Computed values

## CuNi3I8 (C2/m, No. 12), 2D form, layer number N = 1
DFT (LDA) results
remark: doubtful: it includes the strain energy of another functional's geometry
heat of formation: -0.36 eV per atom

## AlNO4(001) (P21, No. 4), 7.9 Å slab
DFT (r2SCAN) results
E_vac − E_CBM: 6.49 eV

## Pb3Sn2S4Se(11-20) (R3m, No. 160), 4.2 Å slab
DFT-PBE results
E_vac − E_CBM: 3.22 eV

## ZrPtSi (Pnma, No. 62)
DFT-PBE results
unit cell dimension a: 6.642 Å
lattice constant b: 3.925 Å
cell length c: 7.603 Å
experimental value: a = 6.597, b = 3.902, c = 7.54 Å (295 K, diffraction, on the paper's own axes)

## Ag (Fm-3m), (111) surface, 4.8 Å film
SCC-DFTB (tight binding) results
electronic density of states near the Fermi level (within about 0.2 eV): 0.348 states/eV per atom

## marcasite-type RuP2 (Pnnm), (100) surface, 7.7 Å film
DFT-PBEsol results
surface energy γ: 2.75 J/m2

## NbRuCuAl (Pmmm), neutral Ru vacancy, 32-atom cell, from the pure elements
DFT-PBEsol results
E_form: 1.76 eV

## Mg3ZnSiGeO8 (P3m1), neutral O vacancy (site 3 of 4), 28-atom cell, from the pure elements
DFT-PBEsol results
E_form: 5.95 eV